Simulation summary

Q: What does PET-OMat-S (machine-learned potential) give for cubic Fe2Hf [No. 227]?
A: The G_Hill is 66.10 GPa, the Hill Young's modulus EH is 166.2 GPa, the elastic constant C11 is 187.2 GPa, the elastic constant C12 is 77.48 GPa, the elastic constant C44 is 74.87 GPa and the Poisson's ratio (Voigt–Reuss–Hill average) is 0.257.

Task: estimate the SevenNet-l3i5 (machine-learned potential) result for orthorhombic Al4AsP3 [No. 38].
Answer: G_Hill 38.45 GPa, Hill Young's modulus EH 99.77 GPa, Poisson's ratio (Voigt–Reuss–Hill average) 0.297, Vickers hardness (empirical model) 5.806 GPa, longitudinal acoustic velocity (polycrystalline average) 7.057 km/s and vt (polycrystal) 3.790 km/s

Task: estimate the SevenNet-0 (machine-learned potential) result for rhombohedral AgAl4CoRu2 [No. 166].
Answer: G_Hill 48.76 GPa, Hill Young's modulus EH 133.2 GPa, elastic constant C11 243.1 GPa, elastic constant C12 145.1 GPa, elastic constant C13 124.7 GPa and elastic constant C33 219.0 GPa

Q: What does PET-OMat-S (machine-learned potential) give for tetragonal InNbNi2 [No. 123]?
A: The G_Hill is 41.66 GPa, the Hill Young's modulus EH is 112.6 GPa, the elastic constant C11 is 160.4 GPa, the elastic constant C12 is 127.4 GPa, the elastic constant C13 is 85.62 GPa and the elastic constant C33 is 219.1 GPa.

In the lab, unstrained GaP (F-43m) shows a shear modulus of 55.3 GPa (isotropic average of measured elastic constants) and a Young's modulus of 140 GPa.
Q: What does DFT (PBE) give for hexagonal GaP [No. 186] (using the InP cell parameters) (remark: doubtful)?
A: The G_Hill is 32.08 GPa, the Hill Young's modulus EH is 61.37 GPa, the elastic constant C11 is 63.58 GPa, the elastic constant C12 is -1.33 GPa, the elastic constant C13 is -5.65 GPa and the elastic constant C33 is 67.45 GPa.

In experiments on unstrained AlNi (Pm-3m), the shear modulus is 76 GPa and the Young's modulus is 183.1 GPa (ultrasonic pulse-echo).
Q: What does EAM (force field) give for tetragonal AlNi [No. 123] (using the TiAl cell parameters)?
A: The G_Hill is 8.61 GPa, the Hill Young's modulus EH is 24.26 GPa, the elastic constant C11 is 67.71 GPa, the elastic constant C12 is 42.00 GPa, the elastic constant C13 is 36.57 GPa and the elastic constant C33 is 47.79 GPa.

Task: estimate the WC result for half-Heusler BiNiSc.
Answer: G_Hill 60.18 GPa, Hill Young's modulus EH 150.8 GPa, elastic constant C11 189.4 GPa, elastic constant C12 57.80 GPa and elastic constant C44 56.69 GPa

Q: What does SevenNet-0 (machine-learned potential) give for monoclinic InO6Sc2Y [No. 8]?
A: The G_Hill is 30.40 GPa, the Hill Young's modulus EH is 84.48 GPa, the Poisson's ratio (Voigt–Reuss–Hill average) is 0.390, the longitudinal acoustic velocity (polycrystalline average) is 5.918 km/s, the vt (polycrystal) is 2.516 km/s and the Debye temperature from elastic constants is 355.9 K.

Task: estimate the SevenNet-0 (machine-learned potential) result for trigonal Ge7Pb [No. 156].
Answer: G_Hill 9.35 GPa, Hill Young's modulus EH 25.96 GPa, elastic constant C11 47.80 GPa, elastic constant C12 30.11 GPa, elastic constant C13 34.20 GPa and elastic constant C33 61.93 GPa

Q: What does PBE+rVV10L give for cubic InN4Ti3 [No. 221] (remark: doubtful)?
A: The G_Hill is 133.5 GPa.

Q: What does SevenNet-0 (machine-learned potential) give for trigonal Al2CuPt [No. 156]?
A: The G_Hill is 21.53 GPa, the Hill Young's modulus EH is 60.90 GPa, the elastic constant C11 is 142.2 GPa, the elastic constant C12 is 114.8 GPa, the elastic constant C13 is 99.19 GPa and the elastic constant C33 is 158.8 GPa.

Task: estimate the MACE-MPA-0 (machine-learned potential) result for monoclinic As2N2Nb3Ta [No. 8] (remark: doubtful: it relaxed to a cell whose proportions differ from the given one's by over 8%).
Answer: G_Hill 48.65 GPa, Hill Young's modulus EH 135.0 GPa, Poisson's ratio (Voigt–Reuss–Hill average) 0.387, longitudinal acoustic velocity (polycrystalline average) 5.363 km/s, vt (polycrystal) 2.299 km/s and Debye temperature from elastic constants 318.1 K

Task: estimate the PET-OMat-S (machine-learned potential) result for hexagonal B6CrMg2 [No. 191].
Answer: G_Hill 136.9 GPa, Hill Young's modulus EH 325.3 GPa, elastic constant C11 466.2 GPa, elastic constant C12 82.49 GPa, elastic constant C13 49.22 GPa and elastic constant C33 306.1 GPa

Task: estimate the MACE-MPA-0+D3(BJ) (machine-learned potential) result for orthorhombic CaO4Zn3 [No. 38].
Answer: G_Hill 22.72 GPa, Hill Young's modulus EH 63.83 GPa, maximum phonon frequency at Γ (simulation cell) 521.6 1/cm, total energy with respect to the I-42m-ordered phase 35.05 meV per atom, Poisson's ratio (Voigt–Reuss–Hill average) 0.405 and longitudinal acoustic velocity (polycrystalline average) 5.520 km/s

Task: estimate the SevenNet-l3i5 (machine-learned potential) result for LuInGa2O6 [Cm].
Answer: G_Hill 55.94 GPa, Hill Young's modulus EH 144.3 GPa, Poisson's ratio (Voigt–Reuss–Hill average) 0.290, longitudinal acoustic velocity (polycrystalline average) 5.198 km/s, vt (polycrystal) 2.826 km/s and Debye temperature from elastic constants 405.0 K

Task: estimate the DFT (PBEsol) result for B3Al2P3As2 [Imm2].
Answer: G_Hill 75.23 GPa and Hill Young's modulus EH 185.5 GPa

Experiment gives Ag (Fm-3m) a shear modulus of 30.3 GPa (fcc), a Young's modulus of 79 GPa (polycrystal, 291 K, worked, static or longitudinal vibrations), a C11 of 120 GPa (fcc, single crystal, 298 K), a C12 of 89.7 GPa (fcc, single crystal, 298 K), a C44 of 46.1 GPa and a Poisson's ratio of 0.37 (polycrystal, 295 K).
Q: What does GFN1-xTB (tight binding) give for cubic Ag [No. 225]?
A: The G_Hill is 21.01 GPa, the Hill Young's modulus EH is 59.33 GPa, the elastic constant C11 is 129.8 GPa, the elastic constant C12 is 103.6 GPa, the elastic constant C44 is 28.87 GPa and the Poisson's ratio (Voigt–Reuss–Hill average) is 0.412.

In experiments on C (Fd-3m), the shear modulus is 534.3 GPa (diamond, Brillouin scattering), the Young's modulus is 1000 GPa (diamond, 298 K), the C11 is 1076 GPa (diamond, single crystal, 298 K, adiabatic), the C12 is 125 GPa (cubic, single crystal) and the C44 is 578 GPa (diamond, single crystal, 298 K, adiabatic).
Task: estimate the AM05 result for cubic diamond (C).
Answer: G_Hill 517.0 GPa, Hill Young's modulus EH 1112 GPa, elastic constant C11 1026 GPa, elastic constant C12 140.7 GPa and elastic constant C44 573.5 GPa

Measurements on GaN (F-43m) find a Knoop hardness of 1830 kgf/mm², or 17.95 GPa (zincblende). Measurements on GaN (F-43m) find a Young's modulus of 293 GPa (film, Berkovich nanoindentation). Measurements on GaN (P63mc) find a shear modulus of 120 GPa (isotropic average) and a Poisson's ratio of 0.255 (isotropic average of measured elastic constants).
Q: What does AM05 give for beta-GaN?
A: The G_Hill is 108.0 GPa, the Hill Young's modulus EH is 271.6 GPa, the relative energy vs. the wurtzite polymorph is 6.32 meV per atom, the Poisson's ratio (Voigt–Reuss–Hill average) is 0.257 and the Vickers hardness (empirical model) is 16.31 GPa.

Q: What does PET-OMat-S (machine-learned potential) give for orthorhombic C4NbV3 [No. 65]?
A: The G_Hill is 187.5 GPa, the Hill Young's modulus EH is 456.9 GPa, the Poisson's ratio (Voigt–Reuss–Hill average) is 0.219, the longitudinal acoustic velocity (polycrystalline average) is 9.082 km/s, the vt (polycrystal) is 5.449 km/s and the Debye temperature from elastic constants is 842.7 K.

Task: estimate the PET-OMAD-S (machine-learned potential) result for tetragonal HgTe4Tl2 [No. 82].
Answer: G_Hill 12.61 GPa, Hill Young's modulus EH 32.32 GPa, elastic constant C11 34.59 GPa, elastic constant C12 19.84 GPa, elastic constant C13 19.63 GPa and elastic constant C33 34.60 GPa

Task: estimate the MACE-MPA-0 (machine-learned potential) result for cubic Nb3Ta [No. 223].
Answer: G_Hill 46.84 GPa, Hill Young's modulus EH 129.5 GPa, elastic constant C11 252.9 GPa, elastic constant C12 147.3 GPa and elastic constant C44 43.24 GPa

Q: What does PET-OMAD-S (machine-learned potential) give for orthorhombic S8TiVW2 [No. 35]?
A: The G_Hill is 45.01 GPa, the Hill Young's modulus EH is 119.7 GPa, the Poisson's ratio (Voigt–Reuss–Hill average) is 0.329, the longitudinal acoustic velocity (polycrystalline average) is 5.617 km/s, the vt (polycrystal) is 2.834 km/s and the Debye temperature from elastic constants is 362.0 K.

Q: What does DFT (PBEsol) give for trigonal AlAsIn2Sb2 [No. 156]?
A: The G_Hill is 23.93 GPa, the Hill Young's modulus EH is 61.86 GPa, the elastic constant C11 is 85.80 GPa, the elastic constant C12 is 34.61 GPa, the elastic constant C13 is 28.34 GPa and the elastic constant C33 is 93.47 GPa.

Q: What does PET-OMat-S+D3(BJ) (machine-learned potential) give for monoclinic Bi2In4SeTe8 [No. 8]?
A: The G_Hill is 12.31 GPa, the Hill Young's modulus EH is 33.11 GPa and the Poisson's ratio (Voigt–Reuss–Hill average) is 0.345.

As measured, unstrained O3SrTi (Pm-3m) has a Young's modulus of 285 GPa. As measured, unstrained O3SrTi (cubic perovskite, Pm-3m) has a C44 of 120.8 GPa (single crystal, 295 K, resonant ultrasound spectroscopy). As measured, unstrained O3SrTi (cubic, Pm-3m) has a C11 of 318.1 GPa (single crystal) and a C12 of 100.64 GPa (single crystal, 298 K). As measured, unstrained O3SrTi (perovskite, Pm-3m) has a shear modulus of 116.78 GPa (298 K, Hill average of single-crystal elastic constants, ultrasonic pulse). As measured, unstrained O3SrTi (perovskite, cubic, Pm-3m) has a Poisson's ratio of 0.226 (298 K, Hill average of single-crystal constants, ultrasonic pulse).
Task: estimate the PET-OMat-S (machine-learned potential) result for cubic O3SrTi (using the CaTiO3 cell parameters).
Answer: G_Hill 119.7 GPa, Hill Young's modulus EH 299.6 GPa, elastic constant C11 371.9 GPa, elastic constant C12 115.4 GPa, elastic constant C44 114.3 GPa and Poisson's ratio (Voigt–Reuss–Hill average) 0.252

Task: estimate the r2SCAN meta-GGA result for hexagonal Ga2InP3 [No. 186].
Answer: G_Hill 46.40 GPa, Hill Young's modulus EH 116.3 GPa, elastic constant C11 143.2 GPa, elastic constant C12 49.63 GPa and elastic constant C13 35.91 GPa

As measured, Bi2Se3 (R-3m) has a Young's modulus of 110.2 GPa (Se-deficient, Bi-rich, c-axis-oriented film on InP(111), nanoindentation).
Task: estimate the PBE+D3(BJ) result for rhombohedral Bi2Se3 [No. 166].
Answer: G_Hill 24.18 GPa, Hill Young's modulus EH 60.11 GPa, elastic constant C11 86.91 GPa, elastic constant C12 23.50 GPa and elastic constant C13 25.02 GPa

Q: What does MACE-MPA-0 (machine-learned potential) give for AuNiBi2 [P-3m1]?
A: The G_Hill is 26.72 GPa, the Hill Young's modulus EH is 71.71 GPa, the elastic constant C11 is 112.6 GPa, the elastic constant C12 is 64.31 GPa, the elastic constant C13 is 52.74 GPa and the elastic constant C33 is 115.4 GPa.

Q: What does EAM (force field) give for Ti2WMoAl12 [P4/mmm] (remark: doubtful: it relaxed to a cell whose proportions differ from the given one's by over 8%)?
A: The G_Hill is 22.93 GPa, the Hill Young's modulus EH is 61.50 GPa, the elastic constant C11 is 88.83 GPa, the elastic constant C12 is 58.16 GPa, the elastic constant C13 is 52.39 GPa and the elastic constant C33 is 78.75 GPa.

Task: estimate the MACE-MPA-0 (machine-learned potential) result for CrVHfN3 [I4mm].
Answer: G_Hill 88.93 GPa, Hill Young's modulus EH 234.6 GPa, elastic constant C11 399.1 GPa, elastic constant C12 198.5 GPa, elastic constant C13 119.7 GPa and elastic constant C33 308.1 GPa

Q: What does r2SCAN+SOC give for half-Heusler NbRuSb [No. 216]?
A: The G_Hill is 73.00 GPa, the Hill Young's modulus EH is 193.1 GPa, the elastic constant C11 is 281.0 GPa, the elastic constant C12 is 131.4 GPa, the elastic constant C44 is 71.83 GPa and the Poisson's ratio (Voigt–Reuss–Hill average) is 0.323.